[DFT-PBE] Co2NiGa in I-4m2, #119: mean atomic volume = 11.5 Å³ per atom
[DFT-r2SCAN] VNiB in Pnma: mean atomic volume = 9.4 Å³ per atom
[r2SCAN+rVV10] EuRe2O8 in P-3m1, #164: mean atomic volume = 15.9 Å³ per atom
[DFT-r2SCAN] CaBr2F8 in P4/mcc: mean atomic volume = 17.3 Å³ per atom
[DFT-r2SCAN] La5Re2O12 in Cmmm: mean atomic volume = 15.3 Å³ per atom
[DFT-PBE] KReCl6 in P42/m: mean atomic volume = 30.5 Å³ per atom
[DFT-r2SCAN] TaCuAl in Cmcm, #63: mean atomic volume = 14.3 Å³ per atom
[r2SCAN+U] RbFeF4 in P-6m2, #187: mean atomic volume = 24.9 Å³ per atom [experiment: RbFeF4 (Pbcm): volume = 15.10 Å³/atom (diffraction)]
[DFT-PBE] SmNiZn in P-62m, #189: mean atomic volume = 18.8 Å³ per atom
[r2SCAN+rVV10] ordered KI0.8Br0.2 in R-3m, #166: mean atomic volume = 41.3 Å³ per atom
[DFT-PBE] ordered Cs0.5Rb0.5Au in I4_1/amd, #141: mean atomic volume = 48.3 Å³ per atom
[r2SCAN+U] Cs2LiCeI6 in Fm-3m, #225: mean atomic volume = 45.4 Å³ per atom